Calculated properties

Formula, Space group, System, Theory, Remark, V/N [Å3/atom], expt.
CsCl-type CsI, Pm-3m, -, DFT-PBE, -, 52, volume 47.62 Å³/atom (diffraction)
Ta2CrN3, P-62m, -, DFT-PBEsol, -, 11, -
HgSrBaAs₂, #156, +3% strain applied along the [11̄00] axis, PET-MAD-S 1.6 (machine-learned potential), -, 31, -
Sn₁₁Ga, #8, (001) in-plane biaxial strain of -1.6%, MACE-MPA-0 (machine-learned potential), -, 27, -
PtFe₃, #221, -, PW91, doubtful, 12, -
Pb₄S₃Se, #166, -2.4% strain applied along the [0001] axis, DFT-PBEsol, -, 26, -
Zn₄RbAs₃, #123, -1.6% strain applied along the [110] axis, CHGNet 0.3.0+D3(BJ) (machine-learned potential), -, 21, "unstrained Zn4RbAs3 (P4/mmm): volume 22.52 Å³/atom (200 K, diffraction)"
CuIn2GeO6, P-6m2, -, DFT (r2SCAN), -, 12, -